Computed values

formula; symmetry; system; theory; remark; result; experiment
BiAl3O6; Cm, monoclinic; -; HSE06@PBE; -; theoretical smallest valence-to-conduction band gap at the same k-point 2.686 eV; -
Li2TaNbO6; R3; -; DFT-PBE; doubtful: it includes the strain energy of another functional's geometry; formation energy -2.7 eV/atom; -
A15 Nb3Au; -; -2% axial strain in the [111] direction; DFT-PBEsol; -; theoretical band gap 0.0 eV; unstrained Nb3Au (Pm-3n): band gap = 0 eV (a metal, no gap)
PbHgS2; P3m1, trigonal; -; DFT-r2SCAN; -; theoretical band gap 1.0 eV; -
B1 GaN; -; -; CHGNet 0.3.0 (machine-learned potential); -; volume per atom 10 Å^3/atom; GaN (P63mc): volume = 11.52 Å³/atom (diffraction)
ordered AlP0.25Sb0.25As0.5; I-4, tetragonal; +2.4% equibiaxial strain in (110), other strain components zero; GFN1-xTB (tight binding); -; "strain energy 12.05 meV atom⁻¹; average in-plane normal stress (+ tensile, − compressive) 3.364 GPa"; -
Ge2ZrSnO6; R3m, rhombohedral; external pressure of 6 GPa; DFT-PBEsol; -; "lowest q = 0 optical phonon frequency ν_opt (minus sign if imaginary) 16.80 1/cm; direction-averaged optical dielectric constant 5.051; zero-frequency electronic refractive index (directional average) 2.247; optical birefringence (extraordinary minus ordinary) -0.070"; -
NbN; Fm-3m, cubic; -; r2SCAN+rVV10; -; "near-Fermi-level density of states (DOS, window half-width ≈ 0.2 eV) 0.455 states/eV per atom; mean magnitude of the group velocity on the Fermi surface 8.641 10⁵ m/s"; -
Mo3ReS8; P-6m2, hexagonal; external pressure of 1.5 GPa; DFT-PBE; -; near-Fermi-level density of states (DOS, window half-width ≈ 0.4 eV) 0.253 states/eV per atom; -
Sr2HfTiO6; P4/mmm; +1.2% uniaxial strain along [001]; DFT-PBEsol; -; volume per atom 13 Å^3/atom; -
VRu5Co4; P4/mmm; on the lattice of VFe5Co4; revPBE; -; net spin moment 0.6 μB per atom; -
Sr4ScMn2O9; Fmm2, orthorhombic; -; PBE+U; -; formation energy -2.9 eV/atom; -
ordered Hf0.5Zr0.5GeO4; Pmmm, orthorhombic; +2% equibiaxial strain in (001), other strain components zero; DFT-PBE; -; me* 0.22 m_0; -
Pb2SiSe4; P21/c; +0.75% biaxial strain in the (001) plane; DFT-PBEsol; -; "maximum first-shell Se–neighbour separation r_max 2.293 Å; lattice strain Δd/d0 of the (001) planes -0.699 %"; -
Ni6MoSi6; P6/mmm; +2.4% biaxial strain in the (0001) plane; GFN1-xTB (tight binding); without LO-TO splitting; ω_max(Γ) 422 1/cm; -
ZrAsBr; -; sheet, +1% biaxial strain in its plane; DFT-PBEsol; without LO-TO splitting; ω_max(Γ) 261 1/cm; -
AuAg9In2; Cmmm, orthorhombic; -0.8% axial strain in the [100] direction; DFT-PBE; -; near-Fermi-level density of states (DOS, window half-width ≈ 0.4 eV) 0.287 states/eV per atom; -
SnO2; P6222, hexagonal; -; CHGNet 0.3.0 (machine-learned potential); without LO-TO splitting; ω_max(Γ) 825 1/cm; SnO2 (rutile, P42/mnm): highest zone-centre phonon = 779.2 cm⁻¹ (powder, Raman)
ordered PtGe0.25Si0.75; Pm, monoclinic; -1.2% (100) biaxial strain; DFT-r2SCAN; -; volume per atom 15 Å^3/atom; -
ordered Y3Sc0.5Al0.5N4; P2/m, monoclinic; -; DFT-PBEsol; -; volume per atom 13 Å^3/atom; -
BiSbI6; -; nanosheet, +2% uniaxial strain along the shortest lattice vector; revPBE; -; electron affinity (EA) 4.1 eV; -
Pb2SbNbO6; Pmm2, orthorhombic; -; DFT-PBEsol; -; formation energy -1.7 eV/atom; -
LuGe2; Cmmm; +2% biaxial strain in the (100) plane; r2SCAN+SOC; -; near-Fermi-level density of states (DOS, window half-width ≈ 0.2 eV) 0.393 states/eV per atom; -
Ni3Au2Cd3; Pmmm, orthorhombic; -; SevenNet-l3i5 (machine-learned potential); -; formation energy 0.0 eV/atom; -